First-principles data

monoclinic Cu2ScAlO4 (space group P2/m, monoclinic)
functional: mBJ
theoretical minimum vertical band gap: 2.299 eV

trigonal ordered Cd0.5Zn0.5O (space group P3m1, trigonal)
functional: DFT-PBE
lattice parameter a: 3.438 Å
c lattice constant: 17.00 Å
density ρ: 6.004 g/cm³
mean nearest-neighbor separation: 2.071 Å

orthorhombic ordered Al2Hf0.5Ti0.5O5 (space group Amm2, orthorhombic)
functional: MACE-MPA-0+D3(BJ) (machine-learned potential)
remark: without LO-TO splitting
highest phonon wavenumber at q = 0 (without LO–TO splitting): 859 cm-1

InAlAsSb (space group Pmm2), +3% biaxial strain in the (100) plane
functional: DFT-PBE
E(ε) − E(0): 13.64 meV atom⁻¹
mean in-plane stress σ∥ (positive = tensile): 2.671 GPa

half-Heusler MgAuSn, -1.2% uniaxial deformation along [110]
functional: PBE+D3
V/N: 22.6 A^3/atom
measured: unstrained MgAuSn (F-43m): volume = 21.95 Å³/atom (diffraction)

rhombohedral scandium orthoaluminate (space group R3c, rhombohedral), under biaxial strain of +3% in the (0001) plane
functional: DFT-PBE
lowest optical phonon frequency at Γ (imaginary shown as negative): 210.9 cm-1

tetragonal Ba2TiPbO6 (space group P4mm, tetragonal)
functional: PBE0
theoretical band-gap energy: 3.15 eV

rhombohedral MgPbO3 (space group R3c, rhombohedral)
functional: DFT-PBE
lowest optical phonon frequency at Γ (imaginary shown as negative): 125.1 cm-1

epsilon-Au3In
functional: DFT (r2SCAN)
V/N: 18.4 A^3/atom
measured: volume = 17.98 Å³/atom (diffraction)

rhombohedral Y3Ag4 (space group R-3, rhombohedral)
functional: DFT-PBEsol
V/N: 22.2 A^3/atom

cubic RuNiSi (space group F-43m, cubic)
functional: DFT-PBE
V/N: 14.0 A^3/atom

rhombohedral AgLiTaNbO6 (space group R3, rhombohedral)
functional: DFT (LDA)
remark: doubtful: it includes the strain energy of another functional's geometry
formation enthalpy: -2.55 eV atom⁻¹

tetragonal TlGaBi2 (space group P4/mmm, tetragonal)
functional: r²SCAN+rVV10
remark: doubtful
Fermi-surface average of vF: 9.397 10⁵ m/s

monoclinic SnZnSeTe (space group Pm, monoclinic), under biaxial strain of -3% in the (001) plane
functional: DFT-PBEsol
E(ε) − E(0): 9.908 meV atom⁻¹
mean in-plane stress σ∥ (positive = tensile): -0.542 GPa

TiTaMo4 (space group Amm2)
functional: EAM (force field)
lowest optical phonon frequency at Γ (imaginary shown as negative): 109.0 cm-1

cubic copper sulphate (space group F-43m, cubic)
functional: WC
formation enthalpy: -0.79 eV atom⁻¹
measured: CuSO4 (Pnma): formation enthalpy = -771.4 kJ/mol, or -1.333 eV/atom (298 K)

trigonal ordered MoS1.25Se0.75 (space group P3m1, trigonal), +2% biaxial strain in (0001), no Poisson relaxation
functional: DFT (LDA)
theoretical minimum vertical band gap: 0.595 eV

orthorhombic NbPt2Si3 (space group Pmc2_1, orthorhombic)
functional: DFT (LDA)
V/N: 14.9 A^3/atom

gamma-trisilicon tetranitride
functional: HSE06@PBE
theoretical band-gap energy: 4.67 eV
measured: band gap = 4.8 eV (cubic spinel, powder, soft X-ray absorption and emission spectroscopy)

AuMnSb (space group I-4m2), on the lattice of CuMnSb
functional: DFT-PBE
mean nearest-neighbor separation: 2.638 Å
average distance from the Au site to its 8 nearest neighbors: 2.638 Å

Bi5SbTe9, two-dimensional (2D) nanosheet
functional: DFT-PBEsol
electron effective mass m*: 0.09 m0

Cs4MnPd3F12 (space group R-3m)
functional: DFT (r2SCAN)
maximum local spin moment: 4.420 Bohr magnetons

monoclinic HfTaSe4 (space group C2/m, monoclinic)
functional: PBE+D3(BJ)
formation enthalpy: -1.04 eV atom⁻¹

trigonal NbWSe4 (space group P-3m1, trigonal), under biaxial strain of -0.8% in the (0001) plane
functional: r²SCAN+D3(BJ)
lattice parameter a: 3.348 Å
c lattice constant: 25.95 Å
density ρ: 7.811 g/cm³
mean nearest-neighbor separation: 2.557 Å
shortest bond length from Nb to its first coordination sphere: 2.574 Å
distance from niobium to the furthest atom in its first coordination sphere: 2.575 Å

orthorhombic strontium zirconium oxide (space group Imma, orthorhombic)
functional: rigid-ion Morse (force field)
V/N: 14.1 A^3/atom
measured: SrZrO3 (Pnma): volume = 13.79 Å³/atom (diffraction)

monoclinic ordered Zr0.5Ti0.5Se2 (space group P2/m, monoclinic), under biaxial strain of -1.5% in the (100) plane
functional: PBE+D3(BJ)
V/N: 21.9 A^3/atom
measured: unstrained Zr0.5Ti0.5Se2 (P2/m): volume = 23.13 Å³/atom (diffraction)

orthorhombic BaPbTi2O6 (space group Amm2, orthorhombic)
functional: DFT (r2SCAN)
theoretical minimum vertical band gap: 2.825 eV

monoclinic MoSi3C4 (space group Cm, monoclinic), -3% uniaxial deformation along [001]
functional: DFT-PBE
V/N: 11.0 A^3/atom

orthorhombic KScHf2O6 (space group Amm2, orthorhombic)
functional: DFT (r2SCAN)
hole effective mass mh* harmonically averaged over directions: 1.811 m0

tetragonal HfNbO4 (space group P-4m2, tetragonal)
functional: LAK
electronic density of states near the Fermi level (within about 0.2 eV): 0.680 states/eV per atom

HfTiO4 (space group Pmn21), at 20 GPa
functional: DFT-PBE
distance from hafnium to the furthest atom in its first coordination sphere: 2.040 Å
volume change: -8.407 %

orthorhombic Al3BP2As2 (space group Pmm2, orthorhombic)
functional: MACE-MPA-0 (machine-learned potential)
remark: without LO-TO splitting
highest phonon wavenumber at q = 0 (without LO–TO splitting): 450 cm-1